DFT (PBEsol) gives Pb2ZrTiO6 (space group I4mm) (-1.6% biaxial strain in the (001) plane) an atomic volume of 13.3 Å^3/atom. DFT (PBEsol) gives InGa3Sb3As (space group P3m1, trigonal) a D(E) averaged from about 0.2 eV below to about 0.2 eV above EF of 0.067 states/eV per atom. DFT (PBEsol) gives MgLa2O4 (space group I4/mmm, tetragonal) ((001) plane strained biaxially by +1.6%) an E(ε) − E(0) of 4.943 meV per atom and an average in-plane stress (tensile positive) of 3.608 GPa. GFN1-xTB (tight binding) gives wurtzite indium phosphide (under uniaxial strain of +3% in the [0001] direction) an atomic volume of 27.1 Å^3/atom. Experimentally, unstrained InP (F-43m) has a volume of 25.27 Å³/atom (diffraction). PET-OMat-S (machine-learned potential) gives PdNi2 (space group I4/mmm) a softest optical mode frequency at q = 0 (negative if unstable) of 144.4 1/cm. MEAM (force field) predicts that AlN (space group F-43m) (+0.75% biaxial strain in the (111) plane) has an atomic volume of 10.5 Å^3/atom. In the lab, unstrained AlN (P63mc) shows a volume of 10.43 Å³/atom (diffraction). DFT (PBE) predicts that SnHfSiO6 (space group P2) has an atomic volume of 20.4 Å^3/atom. SevenNet-0 (machine-learned potential) gives FeCoNi2Si8 (space group Cm, monoclinic) an atomic volume of 13.1 Å^3/atom.